{"compound": "rock-salt MgSe", "space_group": "Fm-3m", "system": "at 2 GPa", "method": "PET-OMAD-S (machine-learned potential)", "cell volume per atom [Å³/atom]": 19.6}
{"compound": "VSiC2", "space_group": "P3m1", "system": "+0.5% uniaxial strain along [11-20]", "method": "DFT (PBEsol)", "cell volume per atom [Å³/atom]": 10.8}
{"compound": "CdPbTe2", "space_group": "#123", "method": "PET-OMAD-S (machine-learned potential)", "cell volume per atom [Å³/atom]": 30.3}
{"compound": "Ti5Zn3", "space_group": "Cmmm", "method": "r2SCAN meta-GGA", "cell volume per atom [Å³/atom]": 15.7}
{"compound": "D022 TaPd3", "space_group": "#139", "method": "EAM (force field)", "cell volume per atom [Å³/atom]": 15.7, "expt.": "volume = 15.01 Å³/atom (diffraction)"}
{"compound": "ordered Ba0.5Ca0.5Te", "space_group": "#123", "method": "DFT-LDA", "cell volume per atom [Å³/atom]": 36.0}
{"compound": "InGaS3", "space_group": "#169", "system": "under biaxial strain of +1% in the (0001) plane", "method": "HSE06 hybrid DFT", "cell volume per atom [Å³/atom]": 24.5}
{"compound": "C18H8Se4", "space_group": "#14", "method": "rVV10", "cell volume per atom [Å³/atom]": 12.6}